Calculated properties

PtHfSe4 (space group #12), +2.4% biaxial strain in the (100) plane by PBE+D3(BJ) (remark: doubtful) => density of states within about 0.2 eV of the Fermi energy 0.137 states/eV per atom
Pd5La (space group #191) by LDA => volume 17.5 A^3/atom; vs experiment: volume = 17.97 Å³/atom (diffraction)
ordered In0.5Ga0.5N (space group #26) by PET-OMat-S (machine-learned potential) => volume 13.8 A^3/atom
ordered Ba0.5Sr0.5RuO3 (space group #44) by PBE => computed band gap E_g 0.00 eV